First-principles data

compound & symmetry & case & method & remark & result & lab value \\
\hline
digallium pentatelluride & I4/m & - & r2SCAN+D3(BJ) & - & volume 31.1 Å³ per atom & - \\
La₂PTe & Pmmn & - & HSE03 & - & bulk modulus 65 GPa & - \\
RuSeTe & P2₁3 & - & DFT-r2SCAN & - & formation energy -0.45 eV per atom & - \\
PbFe₂SnO₆ & Pmn2₁ & - & SevenNet-l3i5 (machine-learned potential) & not the ground state; without LO-TO splitting & highest zone-center phonon frequency 621 cm⁻¹ & - \\
Sc₆As₂P₃S & P1̄ & Zr_{Sc} (next to 1 As, 3 P and 2 S), 1 in 18 & DFT-r2SCAN & - & substitution energy 0.70 eV & - \\
Cd₃STe₂ & Imm2 & (100) face, 11.1 Å film & DFT-PBEsol & - & electron affinity 4.10 eV & - \\
Hf₃S₄SeTe & Cm & atomically thin sheet, 2 layers & DFT (LDA) & doubtful & electron affinity 5.28 eV & - \\
scheelite-type ScVO4 & I41/a & Ni substituting for V, 1 in 4 & DFT-HSE06 & doubtful & calculated widest gap near the Fermi level 1.232 eV & undoped ScVO4 (I41/amd): optical gap = 3.49 eV (77 K, lowest band of the luminescence excitation spectrum) \\
Nb₄Cu₃ & Cmmm & Pt_{Cu}, 1 in 12 & DFT-r2SCAN & - & substitution energy -1.52 eV & - \\
Fr₅AuBr₄ & Fmmm & Se_{Br} (site 2 of 2), 1 in 12 & r2SCAN0 & - & calculated gap between filled and empty levels 1.787 eV; net spin moment of the cell 1 μB; largest spin moment on one atom 0.887 μB & - \\
ruthenia & P4₂/mnm & neutral Hᵢ, 24-atom cell, O-rich & SevenNet-l3i5 (machine-learned potential) & - & formation energy -0.27 eV & - \\
Ba₅BiSbO₂ & Cm & - & DFT-HSE06 & - & mean distance from Bi to its 8 nearest neighbours 3.702 Å; mean distance from Sb to its 8 nearest neighbours 3.658 Å & - \\
TaFe₄Al₃ & P4/mmm & - & DFT-HSE06 & - & net magnetic moment 0.92 μB per atom & - \\
ordered Cd₀.₅Zn₀.₅S₀.₇₅Se₀.₂₅ & Fmm2 & Cl_{S} (site 2 of 2), 1 in 12 & DFT-r2SCAN & - & lattice constant a 7.995 Å; lattice constant b 8.097 Å; lattice constant c 11.66 Å; mean distance from the doped site to its 4 nearest neighbours 2.673 Å; change in volume per atom 2.084 % & - \\
Mg₂MnGaN₄ & Pmn2₁ & (110) face, 8.5 Å film & DFT-PBEsol & - & largest spin moment on one atom 1.560 μB & - \\
Pd₃Cu & P6₃/mmc & (0001) face, 8.9 Å film & DFT-r2SCAN & - & surface energy 1.47 J/m² & - \\
Ga₄N₃P & - & (112̄0) slab, about 8 Å thick (on the ordered crystal's own axes) & HSE12 & doubtful: this k-mesh is coarse for a metal & electron affinity 3.82 eV & - \\
Pb₃SSe₂ & C2/c & neutral Seᵢ, 36-atom cell, from the pure elements & DFT-r2SCAN & - & formation energy 1.60 eV & - \\
potassium hexabromoiridate & Fm3̄m & - & MACE-MPA-0 (machine-learned potential) & without LO-TO splitting & highest zone-center phonon frequency 195 cm⁻¹ & highest zone-centre phonon = 233 cm⁻¹ (295 K, infrared spectroscopy) \\
FeAs₄ & C2/m & (001) face, 18.6 Å film & rev-vdW-DF2 & doubtful: it includes the strain energy of another functional's geometry & surface energy 1.31 J/m² & - \\
ZrCuAl & P6̄m2 & (112̄0) face, 4.2 Å film & r2SCAN+SOC & - & density of states within about 0.4 eV of the Fermi level 1.060 states/eV per atom & - \\
Y4Ir3Au & P4/mmm & Ta substituting for Y (13-fold site), 25% Ta & HISS & - & density of states within about 0.4 eV of the Fermi level 0.411 states/eV per atom & - \\
Ti₆CO₂ & Pnnm & (001) face, 4.4 Å film & DFT-PBEsol & - & density of states within about 0.2 eV of the Fermi level 0.820 states/eV per atom & - \\
ordered Zr₂.₅Ti₂.₅Ge₃ & Amm2 & neutral Ge_{Ti} (8-fold site), 32-atom cell & DFT-r2SCAN & - & density of states within about 0.4 eV of the Fermi level 0.584 states/eV per atom & - \\